Calculated properties

trigonal Sr2SeBr2 in No. 164
functional: HSE06+D3
theoretical lowest direct bandgap: 4.76 eV
theoretical energy gap including spin-orbit interaction: 4.17 eV
crystal density: 4.24 g cm⁻³
formation energy ΔEcp relative to the most competing phases: 46 meV atom⁻¹

orthorhombic BaCe2EuO6 in No. 31
functional: DFT-HSE06
theoretical lowest direct bandgap: 1.46 eV
crystal density: 6.79 g cm⁻³
formation energy ΔEcp relative to the most competing phases: 56 meV atom⁻¹

LaAg(CO3)2 in Pmc21
functional: DFT-HSE06
theoretical lowest direct bandgap: 4.29 eV
theoretical energy gap including spin-orbit interaction: 4.26 eV

tetragonal CdIn16Ge7Te32 in No. 82
functional: HSEsol
theoretical lowest direct bandgap: 0.99 eV
crystal density: 5.53 g cm⁻³
formation energy ΔEcp relative to the most competing phases: 88 meV atom⁻¹

tetragonal Sr2SnO4 in No. 138
functional: DFT-HSE06
theoretical lowest direct bandgap: 4.64 eV
theoretical energy gap including spin-orbit interaction: 4.64 eV
crystal density: 5.73 g cm⁻³
formation energy ΔEcp relative to the most competing phases: -13 meV atom⁻¹
observed: Sr2SnO4 (Cmce): optical gap 4.6 eV (roughly, at an unstated temperature, by optical absorption)

Na2BeSe2 in Ibam
functional: DFT-HSE06
theoretical lowest direct bandgap: 3.99 eV
theoretical energy gap including spin-orbit interaction: 3.86 eV

Sr2(O2)F2 in C2/m
functional: DFT-HSE06
theoretical lowest direct bandgap: 5.34 eV
theoretical energy gap including spin-orbit interaction: 5.03 eV

monoclinic BaTi2O5 in No. 5
functional: DFT-HSE06
theoretical lowest direct bandgap: 4.21 eV
theoretical energy gap including spin-orbit interaction: 3.68 eV
observed: optical gap 3.4 eV (roughly, at an unstated temperature, from the optical absorption edge, on a single crystal)

monoclinic NiVO4 in No. 12
functional: DFT-HSE06
theoretical lowest direct bandgap: 1.63 eV

monoclinic ordered Mg0.6Hg0.4Se in No. 5
functional: r2SCAN+rVV10
theoretical lowest direct bandgap: 1.52 eV

triclinic Sc2Te5O13 in No. 2
functional: HSE06+D3
theoretical lowest direct bandgap: 4.29 eV
theoretical energy gap including spin-orbit interaction: 4.09 eV
crystal density: 5.67 g cm⁻³
formation energy ΔEcp relative to the most competing phases: -4 meV atom⁻¹

tetragonal MgGa2SiN4 in No. 121
functional: DFT-HSE06
theoretical lowest direct bandgap: 4.37 eV
theoretical energy gap including spin-orbit interaction: 4.18 eV

hexagonal Li3Ta7O19 in No. 176
functional: DFT-HSE06
theoretical lowest direct bandgap: 4.58 eV
theoretical energy gap including spin-orbit interaction: 4.34 eV
crystal density: 7.90 g cm⁻³
formation energy ΔEcp relative to the most competing phases: 59 meV atom⁻¹

orthorhombic Hf2ZrN4 in No. 62
functional: DFT-HSE06
theoretical lowest direct bandgap: 1.99 eV
theoretical energy gap including spin-orbit interaction: 1.99 eV

Li3Mn(IO3)6 in P-1
functional: DFT-HSE06
theoretical lowest direct bandgap: 2.95 eV

trigonal MgZn2N2 in No. 164
functional: DFT-HSE06
theoretical lowest direct bandgap: 1.45 eV